NbNi2 in I4/mmm | r2SCAN meta-GGA | calculated electronic band gap 0.00 eV
Ga2SeS in R3m, under uniaxial strain of +1% in the [1-100] direction, other dimensions fixed | HSE06+D3(BJ) | calculated electronic band gap 1.82 eV
Lu2C3N6 in R32 | TPSSh | calculated electronic band gap 4.62 eV
Ca2V2O7 (calcium pyrovanadate) in C2/m | DFT (PBEsol) | calculated electronic band gap 3.19 eV [measured: Ca2V2O7 (P-1): band gap = 2.67 eV (powder, UV-visible absorption edge)]
Sn2SSe3 in C2 | HSE06 hybrid DFT | calculated electronic band gap 2.36 eV
IrPS in P213 | r2SCAN meta-GGA | calculated electronic band gap 2.10 eV
Li4Ag4Se3S in Cm | HSE06 hybrid DFT | calculated electronic band gap 1.62 eV
AlIn3P3Sb in Pm, under uniaxial strain of +1.2% in the [100] direction | r2SCAN meta-GGA | calculated electronic band gap 0.51 eV
Sc6AlN7 in Immm, +1.6% biaxial strain in the (001) plane | r2SCAN+rVV10 | calculated electronic band gap 0.49 eV
Ti4CN in Cmmm | r2SCAN meta-GGA | calculated electronic band gap 0.00 eV
Sc2AsTe in P63/mmc, biaxial ε_∥ = -2%, (0001) plane | WC | calculated electronic band gap 0.00 eV
Ga3AlPAs3 in P3m1 | PBE0 | calculated electronic band gap 2.34 eV
Li3TaO4 (lithium orthotantalate) in C2/m, biaxial ε_∥ = +1%, (001) plane | LMBJ | calculated electronic band gap 4.31 eV [measured: unstrained Li3TaO4 (alloy, Fm-3m): band gap = 4.65 eV]
MgHfAuZn in F-43m | MS2 | calculated electronic band gap 0.00 eV
Al5AsSb4 in R3m | HSE06 hybrid DFT | calculated electronic band gap 1.06 eV
Cu2HgSnS4 in I-42m | HSE06 hybrid DFT | calculated electronic band gap 0.81 eV [measured: band gap = 0.83 eV (powder, UV/Vis/NIR diffuse reflectance)]
YCuAu2 in P4/mmm | HSE06 hybrid DFT | calculated electronic band gap 0.00 eV
Sr2CAs2BrI in Cm | HSE06 hybrid DFT | calculated electronic band gap 1.72 eV
In2Al2SbAs3 in P-4m2, under uniaxial strain of +1.5% in the [001] direction | DFT-LDA | calculated electronic band gap 0.28 eV
In2CuGa3O6 in C2/m, +3% biaxial strain in the (001) plane, other dimensions held | r2SCAN meta-GGA | calculated electronic band gap 0.00 eV
Zn2SnSiN4 in I-4, (001) in-plane biaxial strain of +2%, no out-of-plane cell relaxation | DD-RSH-CAM | calculated electronic band gap 2.97 eV
cinnabar mercury telluride | r2SCAN0 | calculated electronic band gap 2.15 eV [measured: HgTe (zincblende, F-43m): band gap = 0.0 eV (298 K, zero-gap, direct)]
Sc2Pt4Cu2B in I4/mmm | HSE06 hybrid DFT | calculated electronic band gap 0.00 eV
Ti2Pd2Ni2InAl in P-4m2, lattice fixed to that of Ti2Pd2Au2InAl | DFT-LDA | calculated electronic band gap 0.00 eV
GaAlB2N4 in Pm, -1.5% biaxial strain in the (010) plane | DSH | calculated electronic band gap 6.09 eV
Rb3CO3F in P63/m | DFT (PBEsol) | calculated electronic band gap 3.44 eV
Nb2Co3Pd in C2 | PBEsol+SOC | calculated electronic band gap 0.00 eV
Cd3ZnSe3Te in Cm, -1.5% uniaxial strain along [100] | GLLB-SC | calculated electronic band gap 1.15 eV
HfZrSnS6 in Cm, +2% biaxial strain in the (001) plane, other dimensions held | evGW0@PBEsol | calculated electronic band gap 1.57 eV
V2GaC in R3m | HSE06 hybrid DFT | calculated electronic band gap 0.00 eV
ScAl2 in P63/mmc | HSE06 hybrid DFT | calculated electronic band gap 0.00 eV [measured: ScAl2 (C15 (Cu2Mg type), Fd-3m): band gap = 0 eV (a metal, no gap)]
TiNBr (titanium nitride bromide) in R-3m, under uniaxial strain of -1% in the [11-20] direction | r2SCAN+D3(BJ) | calculated electronic band gap 0.76 eV